First-principles data

Calculations on MgO (Fm-3m) with PBE0@PBE yield a computed Eg^dir of 6.903 eV. In the lab, it shows a band gap of 7.8 eV (rock-salt, approximate).
Calculations on the (110) surface of CaSO4 (F-43m) (6.0 Å film) with DFT (PBEsol) yield a computed Eg^dir of 5.267 eV.
With HSE06@PBE, we obtain for a freestanding sheet of Sb4Se3Te3 (Pm) (1 layer) a computed Eg^dir of 1.286 eV.
Calculations on a wurtzite aluminum arsenide(10-10) slab (P63mc) (13.9 Å film) with HSE06@PBE yield a computed Eg^dir of 2.336 eV. Experiment gives bulk AlAs (F-43m) a smallest direct gap of 3.13 eV (Gamma-Gamma).
Calculations on a freestanding sheet of 1T-PtSSe (2 layers) with DFT-LDA yield a computed Eg^dir of 0.885 eV.
With HSE06@PBE, we obtain for a tin(II) sulfide(110) slab (Pnma) (3.8 Å film) a computed Eg^dir of 1.611 eV. As measured, bulk SnS (orthorhombic, Pnma) has a smallest direct gap of 1.3 eV (approximate).
Calculations on a film with its surfaces parallel to the (11-20) planes of lithium indium sulfide (about 8 Å thick (on the ordered crystal's own axes), with Se for the outermost S) with PBE+D4 yield a computed Eg^dir of 2.245 eV.
With r2SCAN+D3(BJ), we obtain for a sheet of AgNO2 (Imm2) (1 layer) a computed Eg^dir of 2.083 eV.
With HSE06@PBE, we obtain for a 4H-silicon carbide(10-10) slab (5.4 Å film, hydrogen-capped) a computed Eg^dir of 4.209 eV. Measurements on bulk SiC (3C, F-43m) find a smallest direct gap of 5.8 eV (X5v-X1c critical point transition, assigned with band calculation, reflectivity).
With DFT (PBE), we obtain for MgZn2O3 (P3m1) a computed Eg^dir of 1.235 eV. Measurements on MgZn2O3 (alloy, P63mc) find a band gap of 3.99 eV (film, optical transmission).
With optB88-vdW, we obtain for a freestanding sheet of W3S4Se2 (Cm) (1 layer) a computed Eg^dir of 1.761 eV.
Calculations on a freestanding sheet of GeBi2Te4 (R-3m) (2 layers) with hybrid DFT (HSE06) yield a computed Eg^dir of 1.001 eV. In the lab, bulk GeBi2Te4 (trigonal, R-3m) shows a band gap of 0.19 eV.
With HSE06@PBE, we obtain for a hafnia(100) slab (P42/nmc) (7.2 Å film) a computed Eg^dir of 5.595 eV. Experimentally, bulk HfO2 (phase not stated) has a smallest direct gap of 5.9 eV.
Calculations on the (11-20) surface of GaAlAs2 (P3m1) (4.0 Å film) with HSE06@PBE yield a computed Eg^dir of 2.696 eV.
Calculations on a scandium aluminate(001) slab (C2/m) (19.2 Å film) with DFT (PBE) yield a computed Eg^dir of 4.058 eV.
Calculations on a zinc-blende indium(III) antimonide(110) slab (F-43m) (13.9 Å film) with DFT (PBEsol) yield a computed Eg^dir of 0.533 eV. In experiments on bulk InSb (ZnS type, F-43m), the band gap is 0.17 eV (298 K).
With PBE+D3(BJ), we obtain for GaAl2P3 (Imm2) a computed Eg^dir of 1.908 eV.
With rVV10, we obtain for a freestanding sheet of gallium(II) sulfide (R-3m) (2 layers) a computed Eg^dir of 1.642 eV. When GaS (3-layer polytype, R-3m) is measured, the band gap is 2.55 eV (film, room-temperature photoluminescence).
Calculations on BiSbI6 (R3) with HSE06@PBE yield a computed Eg^dir of 2.710 eV.
Calculations on a RbKS3(100) slab (Cmc21) (11.0 Å film) with HSE06@PBE yield a computed Eg^dir of 2.474 eV.
Calculations on rock-salt AgBr (Fm-3m) with HSE06@PBE yield a computed Eg^dir of 3.506 eV. When AgBr (phase not stated) is measured, the smallest direct gap is 4.44 eV (4.2 K, exciton peak plus binding energy, optical absorption).
With DFT (PBE), we obtain for an IGZO(11-20) slab (R3m) (5.0 Å film) a computed Eg^dir of 1.217 eV. As measured, bulk InGaZnO4 (R-3m) has a band gap of 3.5 eV (single crystal).
Calculations on a freestanding sheet of triarsenic acid (P-1) (1 layer) with r2SCAN+D4 yield a computed Eg^dir of 3.966 eV.
Calculations on a TlBiSeTe(11-20) slab (R3m) (8.7 Å film) with HSEsol yield a computed Eg^dir of 1.420 eV.